Relaxed structures from a DFT study of K on Cd's site in CdS (P63mc)

They can include metastable forms and reference structures, such as a clean host or a free molecule. Learned potentials proposed many of the starting structures, and made any amorphous part.

A periodic cell (Cd23KS24, net moment 1 μB), relaxed in HSE06:
48
Lattice="8.2872 0 -6.7361 -4.1436 7.1769 -6.7361 4.1436 7.1769 6.7361" pbc="T T T"
Cd 4.191 4.825 -10.094
Cd 2.123 8.428 -10.031
S 4.193 4.804 -7.558
S 2.107 8.377 -7.515
S 6.241 8.403 -7.548
K 8.013 2.069 -6.984
Cd -1.959 5.962 -6.74
Cd 2.109 5.991 -6.721
Cd 6.278 6.024 -6.704
Cd 0.045 9.58 -6.654
Cd 4.175 9.557 -6.737
Cd 6.208 12.951 -6.616
S 4.199 2.415 -4.232
S -2.042 5.995 -4.212
S 2.119 5.989 -4.188
S 6.253 6.011 -4.17
S 4.166 9.599 -4.2
S 8.253 9.63 -4.239
S 8.315 2.385 -4.088
S 0.044 9.576 -4.13
S 6.231 13.185 -4.135
Cd 2.177 1.178 -3.357
Cd 4.19 4.791 -3.364
Cd 8.322 4.76 -3.407
Cd -2.062 8.382 -3.352
Cd 6.219 8.4 -3.367
Cd 0.03 11.979 -3.359
Cd 0.025 4.854 -3.326
Cd 2.127 8.377 -3.342
Cd 4.162 11.964 -3.318
S 9.693 7.957 -1.079
S 2.347 1.08 -0.894
S 0.002 4.896 -0.854
S 4.163 4.762 -0.834
S 8.258 4.781 -0.843
S 6.126 8.343 -0.823
S 2.1 8.392 -0.799
S 4.229 11.892 -0.791
S 0.039 12.011 -0.818
Cd 2.076 5.96 -0.06
Cd 6.197 5.96 0.016
Cd 0.02 9.596 -0.046
Cd 8.103 9.641 0.014
Cd 4.122 9.554 0.131
S 2.108 5.938 2.481
S 6.252 5.971 2.538
S 4.152 9.553 2.669
Cd 2.004 8.334 3.156

A periodic cell (Cd23KS24, charge +2, net moment 1 μB), relaxed in HSE06 with forces of up to 0.13 eV/Å left:
48
Lattice="8.2872 0 -6.7361 -4.1436 7.1769 -6.7361 4.1436 7.1769 6.7361" pbc="T T T"
Cd 4.124 4.793 -10.085
Cd 6.029 8.402 -9.977
S 2.23 8.376 -7.619
S 4.093 4.852 -7.549
S 6.217 8.275 -7.499
Cd 2.02 6.053 -6.672
Cd 4.283 9.625 -6.731
Cd 6.267 12.966 -6.662
Cd 6.225 5.885 -6.639
Cd 8.267 9.374 -6.613
Cd 3.698 2.712 -6.48
Cd 0.848 9.964 -6.475
S 8.226 2.445 -4.179
S 2.048 6.007 -4.174
S -2.153 6.051 -4.208
S -0.063 9.517 -4.221
S 4.095 9.627 -4.197
S 6.206 13.182 -4.189
S 4.045 2.382 -4.063
S 6.164 5.994 -4.118
S 8.289 9.557 -4.095
Cd 6.235 1.227 -3.428
Cd 2.05 8.383 -3.357
Cd 6.155 8.398 -3.399
Cd -0.072 11.907 -3.369
Cd 4.112 12.025 -3.422
Cd 4.099 4.83 -3.31
Cd 8.235 4.779 -3.326
Cd -0.069 4.955 -3.283
S 0.856 0.502 -1.356
S 11.362 8.045 -1.079
S -0.106 11.677 -0.854
S 4.09 12.126 -0.894
S -0.047 4.791 -0.824
S 4.076 4.83 -0.77
S 8.256 4.86 -0.788
S 2.086 8.419 -0.845
S 6.19 8.436 -0.841
Cd 4.107 9.712 -0.158
Cd 1.912 6.098 -0.007
Cd 6.173 6.07 -0.026
Cd 1.904 12.78 0.099
K 1.759 2.792 0.327
S 4.077 9.796 2.366
S 6.123 5.944 2.504
S 2.035 5.983 2.552
Cd 6.001 8.39 2.985
Cd 2.16 8.411 3.119

A periodic cell (Cd23KS24, charge +1), relaxed in DD-RSH-CAM with forces of up to 0.14 eV/Å left:
48
Lattice="8.2872 0 -6.7361 -4.1436 7.1769 -6.7361 4.1436 7.1769 6.7361" pbc="T T T"
Cd 6.064 8.3 -9.965
S 4.094 4.804 -7.566
S 2.224 8.372 -7.617
S 6.236 8.274 -7.472
Cd 4.29 9.666 -6.802
Cd 6.315 13.156 -6.769
Cd 6.219 5.869 -6.661
Cd 2.024 6.033 -6.714
Cd 8.292 9.4 -6.596
Cd 3.715 2.65 -6.478
Cd 0.755 9.917 -6.513
S -2.147 5.997 -4.26
S 2.06 5.96 -4.209
S -0.077 9.484 -4.23
S 4.11 9.6 -4.249
S 6.223 13.132 -4.234
S 3.997 2.302 -4.052
S 6.159 5.951 -4.133
S 8.346 9.478 -4.077
S 8.228 2.408 -4.006
Cd 4.119 11.999 -3.451
Cd 6.197 1.16 -3.441
Cd -0.07 4.865 -3.356
Cd 2.062 8.352 -3.428
Cd 6.168 8.374 -3.44
Cd -0.063 11.892 -3.357
Cd 8.28 11.912 -3.388
Cd 4.101 4.756 -3.335
Cd 8.252 4.789 -3.301
S 0.941 0.765 -1.144
S -0.022 4.883 -0.887
S 11.32 8.221 -0.945
S 6.171 8.439 -0.878
S 2.094 8.484 -0.918
S -0.125 11.691 -0.859
S 4.064 12.149 -0.915
S 4.067 4.825 -0.796
S 8.285 4.919 -0.775
Cd 1.937 6.183 -0.067
Cd 4.106 9.743 -0.148
Cd 6.161 6.074 -0.044
Cd 1.849 12.966 -0.025
K 1.677 3.028 0.551
S 4.062 9.705 2.359
S 2.042 5.938 2.486
S 6.124 5.899 2.471
Cd 5.935 8.301 3.187
Cd 2.201 8.313 3.352

A periodic cell (Cd23KS24, net moment 1 μB), relaxed in DD-RSH-CAM:
48
Lattice="8.2872 0 -6.7361 -4.1436 7.1769 -6.7361 4.1436 7.1769 6.7361" pbc="T T T"
Cd 4.192 4.829 -10.095
Cd 2.124 8.43 -10.025
S 4.196 4.81 -7.561
S 2.107 8.376 -7.509
S 6.24 8.404 -7.549
K 8.014 2.075 -6.982
Cd -1.955 5.965 -6.741
Cd 2.108 5.991 -6.721
Cd 6.281 6.025 -6.703
Cd 0.04 9.576 -6.655
Cd 4.173 9.561 -6.741
Cd 6.212 12.93 -6.606
S 4.203 2.414 -4.231
S -2.04 5.995 -4.212
S 2.12 5.988 -4.187
S 6.253 6.01 -4.168
S 4.164 9.601 -4.203
S 8.251 9.631 -4.238
S 8.313 2.381 -4.105
S 0.045 9.574 -4.128
S 6.23 13.19 -4.13
Cd 2.179 1.178 -3.354
Cd 4.19 4.791 -3.364
Cd 8.321 4.754 -3.411
Cd -2.063 8.383 -3.355
Cd 6.213 8.4 -3.371
Cd 0.031 11.977 -3.361
Cd 0.026 4.855 -3.324
Cd 2.127 8.376 -3.34
Cd 4.16 11.964 -3.316
S 9.697 7.959 -1.078
S 2.329 1.086 -0.889
S 4.161 4.761 -0.834
S 8.262 4.788 -0.847
S -0.001 4.88 -0.849
S 6.134 8.341 -0.825
S 2.101 8.39 -0.795
S 4.23 11.887 -0.79
S 0.045 12.013 -0.819
Cd 2.073 5.955 -0.061
Cd 6.197 5.957 0.017
Cd 0.02 9.596 -0.048
Cd 8.09 9.657 0.021
Cd 4.126 9.551 0.132
S 2.107 5.937 2.483
S 6.252 5.972 2.538
S 4.158 9.556 2.673
Cd 2.008 8.338 3.131

A periodic cell (Cd23KS24, charge +2, net moment 1 μB), relaxed in DD-RSH-CAM with forces of up to 0.12 eV/Å left:
48
Lattice="8.2872 0 -6.7361 -4.1436 7.1769 -6.7361 4.1436 7.1769 6.7361" pbc="T T T"
Cd 4.125 4.795 -10.084
Cd 6.026 8.403 -9.975
S 2.233 8.377 -7.622
S 4.093 4.853 -7.548
S 6.22 8.267 -7.496
Cd 2.021 6.056 -6.673
Cd 4.287 9.622 -6.734
Cd 6.266 12.968 -6.662
Cd 6.229 5.877 -6.638
Cd 8.267 9.374 -6.611
Cd 3.715 2.707 -6.482
Cd 0.848 9.963 -6.473
S 8.229 2.446 -4.196
S 2.048 6.005 -4.172
S -2.153 6.055 -4.207
S -0.074 9.513 -4.225
S 4.089 9.626 -4.199
S 6.207 13.184 -4.188
S 4.047 2.38 -4.059
S 6.164 5.994 -4.116
S 8.29 9.557 -4.091
Cd 6.239 1.23 -3.43
Cd 2.042 8.383 -3.358
Cd 6.153 8.4 -3.399
Cd -0.074 11.904 -3.37
Cd 4.112 12.026 -3.425
Cd 4.099 4.829 -3.308
Cd 8.235 4.777 -3.327
Cd -0.07 4.955 -3.279
S 0.85 0.508 -1.352
S 11.369 8.055 -1.073
S -0.108 11.678 -0.854
S 4.09 12.132 -0.896
S -0.044 4.771 -0.818
S 4.068 4.825 -0.767
S 8.252 4.86 -0.786
S 2.086 8.419 -0.844
S 6.195 8.44 -0.839
Cd 4.107 9.715 -0.163
Cd 1.91 6.095 -0.007
Cd 6.166 6.072 -0.029
Cd 1.903 12.781 0.1
K 1.76 2.793 0.328
S 4.078 9.802 2.362
S 6.12 5.943 2.503
S 2.035 5.983 2.551
Cd 5.999 8.391 2.984
Cd 2.164 8.412 3.119

A periodic cell (Cd23KS24, charge +1), relaxed in HSE06 with forces of up to 0.14 eV/Å left:
48
Lattice="8.2872 0 -6.7361 -4.1436 7.1769 -6.7361 4.1436 7.1769 6.7361" pbc="T T T"
Cd 6.057 8.303 -9.968
S 4.098 4.804 -7.568
S 2.223 8.368 -7.617
S 6.234 8.279 -7.476
Cd 4.286 9.667 -6.798
Cd 6.314 13.159 -6.771
Cd 6.22 5.873 -6.661
Cd 2.025 6.029 -6.713
Cd 8.294 9.4 -6.595
Cd 3.698 2.657 -6.473
Cd 0.756 9.916 -6.515
S -2.146 5.998 -4.26
S 2.06 5.96 -4.209
S -0.073 9.482 -4.227
S 4.114 9.599 -4.246
S 6.221 13.132 -4.235
S 3.997 2.302 -4.052
S 6.161 5.95 -4.135
S 8.346 9.48 -4.078
S 8.222 2.408 -4.014
Cd 6.196 1.159 -3.443
Cd -0.069 4.865 -3.355
Cd 2.067 8.352 -3.427
Cd 6.17 8.373 -3.44
Cd -0.061 11.893 -3.36
Cd 8.281 11.914 -3.389
Cd 4.121 11.998 -3.448
Cd 4.102 4.756 -3.337
Cd 8.254 4.787 -3.302
S 0.942 0.764 -1.144
S -0.026 4.881 -0.888
S 11.322 8.221 -0.945
S 6.167 8.433 -0.878
S 2.097 8.484 -0.918
S -0.125 11.691 -0.861
S 4.064 12.148 -0.913
S 4.068 4.827 -0.798
S 8.287 4.917 -0.778
Cd 1.931 6.184 -0.067
Cd 4.108 9.744 -0.145
Cd 6.164 6.07 -0.039
Cd 1.848 12.966 -0.026
K 1.68 3.027 0.551
S 4.06 9.706 2.362
S 2.043 5.939 2.486
S 6.127 5.901 2.475
Cd 5.935 8.302 3.188
Cd 2.2 8.312 3.357

A periodic cell (Cd23KS24, charge -1), relaxed in HSE06:
48
Lattice="8.2872 0 -6.7361 -4.1436 7.1769 -6.7361 4.1436 7.1769 6.7361" pbc="T T T"
Cd 4.169 4.822 -10.092
Cd 2.066 8.397 -10.02
Cd 6.229 8.367 -10.047
S 4.156 4.788 -7.559
S 2.086 8.328 -7.489
S 6.247 8.352 -7.51
K 8.225 2.184 -6.764
Cd 4.159 9.517 -6.763
Cd 2.061 5.937 -6.732
Cd 6.239 5.967 -6.69
Cd 0.025 9.556 -6.686
Cd 6.163 13.107 -6.684
S 4.192 2.415 -4.261
S -2.074 6.006 -4.246
S 2.104 5.981 -4.199
S 6.246 5.992 -4.155
S 0.013 9.571 -4.156
S 4.167 9.568 -4.205
S 8.278 9.621 -4.225
S 6.219 13.183 -4.156
S 8.298 2.405 -3.904
Cd -0.005 4.838 -3.38
Cd 4.172 4.774 -3.367
Cd 2.106 8.376 -3.375
Cd 6.242 8.392 -3.356
Cd 4.145 11.955 -3.373
Cd 8.332 4.814 -3.298
S 2.376 1.026 -0.974
S 9.981 8.133 -1.017
S -0.02 4.927 -0.908
S 8.244 4.731 -0.763
S 4.127 4.755 -0.836
S 6.13 8.343 -0.825
S 2.062 8.396 -0.836
S 4.179 11.876 -0.838
S -0.02 11.986 -0.828
Cd 2.043 5.98 -0.068
Cd 8.223 9.558 -0.053
Cd 6.19 5.954 -0.013
Cd -0.001 9.594 -0.015
Cd 2.114 13.11 -0.047
Cd 4.115 9.532 0.059
S 2.083 5.963 2.469
S 6.212 5.956 2.518
S 4.16 9.578 2.583
Cd 2.053 8.357 3.284
Cd 6.283 8.369 3.303
Cd 4.13 4.802 3.371

A periodic cell (Cd23KS24, atomic moments summing to 0.7 μB), relaxed in HSE06:
48
Lattice="8.2872 0 -6.7361 -4.1436 7.1769 -6.7361 4.1436 7.1769 6.7361" pbc="T T T"
Cd 4.19 4.826 -10.094
Cd 6.223 8.383 -10.089
Cd 2.126 8.431 -10.031
S 4.194 4.805 -7.559
S 2.106 8.377 -7.513
S 6.241 8.401 -7.548
K 8.012 2.067 -6.985
Cd -1.959 5.966 -6.741
Cd 2.11 5.991 -6.721
Cd 6.28 6.021 -6.704
Cd 0.042 9.579 -6.654
Cd 4.175 9.558 -6.737
Cd 6.211 12.948 -6.614
S 4.2 2.413 -4.232
S -2.041 5.995 -4.213
S 2.12 5.987 -4.188
S 6.253 6.011 -4.169
S 4.166 9.6 -4.2
S 8.253 9.631 -4.238
S 8.316 2.385 -4.102
S 0.044 9.575 -4.13
S 6.23 13.189 -4.133
Cd 2.176 1.18 -3.356
Cd 4.191 4.789 -3.364
Cd 8.322 4.758 -3.408
Cd 6.218 8.401 -3.367
Cd 0.031 11.979 -3.359
Cd 0.025 4.854 -3.323
Cd 2.127 8.376 -3.342
Cd 4.161 11.965 -3.317
S 9.698 7.959 -1.077
S 2.336 1.086 -0.891
S 4.161 4.761 -0.834
S 8.259 4.782 -0.844
S 0.002 4.883 -0.849
S 6.127 8.342 -0.823
S 2.1 8.391 -0.799
S 4.228 11.891 -0.791
S 0.042 12.012 -0.819
Cd 2.074 5.959 -0.06
Cd 6.198 5.958 0.016
Cd 0.019 9.596 -0.045
Cd 8.103 9.644 0.014
Cd 4.122 9.553 0.132
S 2.108 5.937 2.482
S 6.252 5.972 2.538
S 4.152 9.555 2.671
Cd 2.005 8.335 3.155

A periodic cell (Cd23KS24, charge +2, atomic moments summing to 0.6 μB), relaxed in HSE06 with forces of up to 0.13 eV/Å left:
48
Lattice="8.2872 0 -6.7361 -4.1436 7.1769 -6.7361 4.1436 7.1769 6.7361" pbc="T T T"
Cd 4.125 4.796 -10.087
Cd 6.02 8.405 -9.977
S 4.095 4.852 -7.551
S 2.23 8.373 -7.621
S 6.218 8.272 -7.498
Cd 2.022 6.051 -6.672
Cd 4.283 9.626 -6.734
Cd 6.269 12.974 -6.664
Cd 6.229 5.881 -6.639
Cd 8.27 9.372 -6.609
Cd 3.7 2.711 -6.478
Cd 0.845 9.962 -6.475
S 8.224 2.447 -4.198
S 2.048 6.006 -4.173
S -2.151 6.054 -4.208
S -0.07 9.513 -4.221
S 4.094 9.626 -4.199
S 6.205 13.184 -4.189
S 4.048 2.38 -4.059
S 6.165 5.993 -4.119
S 8.291 9.556 -4.09
Cd 6.238 1.229 -3.43
Cd 2.046 8.384 -3.36
Cd 6.155 8.398 -3.4
Cd -0.071 11.906 -3.37
Cd 4.113 12.024 -3.422
Cd 4.1 4.829 -3.311
Cd 8.236 4.776 -3.328
Cd -0.07 4.956 -3.277
S 0.851 0.507 -1.352
S 11.37 8.054 -1.074
S -0.109 11.676 -0.856
S 4.089 12.131 -0.894
S -0.047 4.773 -0.818
S 4.07 4.83 -0.77
S 8.257 4.863 -0.789
S 2.089 8.419 -0.846
S 6.191 8.435 -0.842
Cd 4.109 9.716 -0.159
Cd 1.906 6.097 -0.007
Cd 6.17 6.068 -0.026
Cd 1.901 12.781 0.098
K 1.762 2.791 0.325
S 4.077 9.801 2.367
S 6.124 5.945 2.506
S 2.035 5.982 2.552
Cd 6 8.392 2.989
Cd 2.164 8.41 3.124

A periodic cell (Cd23KS24, charge +1), relaxed in DD-RSH-CAM:
48
Lattice="8.2872 0 -6.7361 -4.1436 7.1769 -6.7361 4.1436 7.1769 6.7361" pbc="T T T"
Cd 6.047 8.336 -9.964
S 4.135 4.8 -7.567
S 2.226 8.337 -7.603
S 6.263 8.279 -7.476
Cd 4.301 9.632 -6.799
Cd 6.293 13.146 -6.78
Cd 6.26 5.876 -6.659
Cd 2.044 5.982 -6.722
Cd 8.314 9.417 -6.585
Cd 3.757 2.648 -6.472
Cd 0.727 9.87 -6.512
S -2.133 6.018 -4.247
S 2.062 5.964 -4.212
S -0.087 9.507 -4.213
S 4.115 9.59 -4.242
S 6.205 13.139 -4.239
S 6.175 5.969 -4.137
S 8.34 9.509 -4.067
S 3.997 2.313 -4.036
S 8.201 2.406 -4.036
Cd 6.186 1.159 -3.414
Cd -0.054 4.845 -3.368
Cd 4.116 4.776 -3.352
Cd 2.057 8.36 -3.423
Cd 6.184 8.384 -3.411
Cd -0.031 11.935 -3.372
Cd 4.12 11.982 -3.422
Cd 8.279 11.952 -3.385
Cd 8.259 4.784 -3.321
S 0.894 0.803 -1.135
S -0.019 4.833 -0.897
S 11.291 8.233 -0.947
S 6.183 8.437 -0.86
S 2.087 8.464 -0.921
S -0.122 11.689 -0.868
S 4.042 12.147 -0.893
S 4.068 4.795 -0.809
S 8.281 4.89 -0.785
Cd 4.089 9.729 -0.157
Cd 1.94 6.148 -0.098
Cd 6.163 6.057 -0.058
Cd 1.822 13.006 -0.009
K 1.665 3.024 0.565
S 4.031 9.702 2.35
S 2.041 5.934 2.461
S 6.155 5.931 2.464
Cd 5.917 8.334 3.199
Cd 2.174 8.31 3.344

A periodic cell (Cd23KS24, charge -1), relaxed in DD-RSH-CAM:
48
Lattice="8.2872 0 -6.7361 -4.1436 7.1769 -6.7361 4.1436 7.1769 6.7361" pbc="T T T"
Cd 4.149 4.782 -10.099
Cd 2.072 8.376 -10.052
Cd 6.224 8.355 -10.064
S 4.146 4.789 -7.564
S 2.095 8.348 -7.515
S 6.224 8.373 -7.524
K 8.24 2.228 -6.764
Cd 2.069 5.973 -6.733
Cd 6.223 5.986 -6.722
Cd 0.03 9.57 -6.715
Cd 4.15 9.556 -6.746
Cd 6.198 13.109 -6.708
S 4.177 2.407 -4.233
S -2.079 5.976 -4.22
S 2.088 5.976 -4.201
S 6.224 5.985 -4.18
S 0.004 9.562 -4.177
S 4.145 9.563 -4.194
S 8.271 9.584 -4.22
S 6.217 13.163 -4.176
S 8.299 2.397 -3.917
Cd -0.001 4.796 -3.368
Cd 4.151 4.781 -3.364
Cd 2.078 8.367 -3.366
Cd 6.215 8.373 -3.363
Cd -0.001 11.957 -3.363
Cd 4.145 11.953 -3.365
Cd 8.302 4.804 -3.322
S 2.359 1.038 -0.956
S 10.013 8.156 -0.989
S -0.008 4.947 -0.895
S 4.146 4.774 -0.833
S 8.261 4.755 -0.783
S 2.078 8.39 -0.83
S 6.159 8.36 -0.829
S 4.174 11.912 -0.83
S 0.002 11.954 -0.826
Cd 2.067 5.981 -0.03
Cd 6.215 5.979 -0.01
Cd 0.002 9.56 -0.009
Cd 4.134 9.559 0.023
Cd 8.249 9.57 -0.023
Cd 2.101 13.125 -0.015
S 6.216 5.95 2.52
S 2.083 5.95 2.497
S 4.153 9.56 2.56
Cd 2.056 8.349 3.309
Cd 6.264 8.357 3.32

A periodic cell (Cd23KS24, atomic moments summing to 0.6 μB), relaxed in DD-RSH-CAM with forces of up to 0.12 eV/Å left:
48
Lattice="8.2872 0 -6.7361 -4.1436 7.1769 -6.7361 4.1436 7.1769 6.7361" pbc="T T T"
Cd 4.185 4.818 -10.094
Cd 2.137 8.445 -10.027
S 4.189 4.817 -7.561
S 2.108 8.373 -7.512
S 6.231 8.402 -7.549
K 8.028 2.077 -6.977
Cd 3.937 2.5 -6.701
Cd -1.961 5.97 -6.749
Cd 2.092 5.987 -6.723
Cd 6.274 6.02 -6.706
Cd 0.036 9.583 -6.68
Cd 4.164 9.569 -6.734
Cd 6.237 12.936 -6.609
S 4.202 2.41 -4.224
S -2.036 5.982 -4.212
S 2.114 5.989 -4.19
S 6.242 5.998 -4.172
S 4.169 9.587 -4.194
S 8.25 9.623 -4.228
S 8.323 2.395 -4.116
S 0.035 9.575 -4.149
S 6.236 13.199 -4.133
Cd 2.164 1.181 -3.364
Cd 4.174 4.787 -3.358
Cd 8.312 4.766 -3.396
Cd -2.065 8.377 -3.36
Cd 6.221 8.379 -3.366
Cd 0.028 11.97 -3.361
Cd 0.033 4.84 -3.313
Cd 2.109 8.379 -3.347
Cd 4.164 11.961 -3.334
S 9.709 7.98 -1.064
S 2.32 1.089 -0.898
S 4.172 4.779 -0.827
S 8.283 4.795 -0.838
S 0.008 4.872 -0.834
S 6.147 8.348 -0.825
S 2.1 8.387 -0.799
S 4.222 11.887 -0.803
S 0.055 11.993 -0.82
Cd 2.078 5.962 -0.038
Cd 6.221 5.971 0.016
Cd 0.016 9.576 -0.032
Cd 4.128 9.55 0.113
S 2.105 5.937 2.499
S 6.25 5.971 2.538
S 4.15 9.553 2.657
Cd 2.002 8.335 3.133

A periodic cell (Cd23KS24, charge +2, atomic moments summing to 0.6 μB), relaxed in DD-RSH-CAM with forces of up to 0.21 eV/Å left:
48
Lattice="8.2872 0 -6.7361 -4.1436 7.1769 -6.7361 4.1436 7.1769 6.7361" pbc="T T T"
Cd 4.128 4.791 -10.083
Cd 6.025 8.402 -9.974
S 4.126 4.833 -7.551
S 2.218 8.352 -7.605
S 6.233 8.27 -7.498
Cd 4.28 9.608 -6.756
Cd 2.034 6.005 -6.695
Cd 6.254 5.882 -6.631
Cd 8.275 9.397 -6.622
Cd 6.259 12.966 -6.629
Cd 3.755 2.681 -6.483
Cd 0.857 9.98 -6.469
S 8.224 2.434 -4.204
S 2.053 5.993 -4.189
S -2.153 6.057 -4.196
S -0.072 9.53 -4.215
S 4.108 9.606 -4.214
S 6.195 13.175 -4.163
S 4.06 2.365 -4.053
S 6.175 5.979 -4.114
S 8.28 9.564 -4.102
Cd 6.241 1.219 -3.4
Cd 2.055 8.373 -3.383
Cd 6.172 8.38 -3.387
Cd 4.102 11.995 -3.417
Cd 4.106 4.81 -3.322
Cd 8.258 4.769 -3.339
Cd -0.065 4.975 -3.267
S 0.8 0.547 -1.336
S 11.341 8.07 -1.072
S 2.078 8.426 -0.868
S -0.108 11.699 -0.856
S 4.063 12.136 -0.891
S -0.049 4.741 -0.814
S 4.038 4.829 -0.777
S 8.256 4.858 -0.791
S 6.188 8.444 -0.835
Cd 4.086 9.719 -0.155
Cd 6.157 6.063 -0.058
Cd 1.866 6.113 -0.011
Cd 1.889 12.833 0.109
K 1.76 2.799 0.346
S 4.076 9.817 2.373
S 2.039 5.993 2.542
S 6.142 5.959 2.485
Cd 6.002 8.402 3.004
Cd 2.159 8.432 3.113
Cd 4.096 4.756 3.357
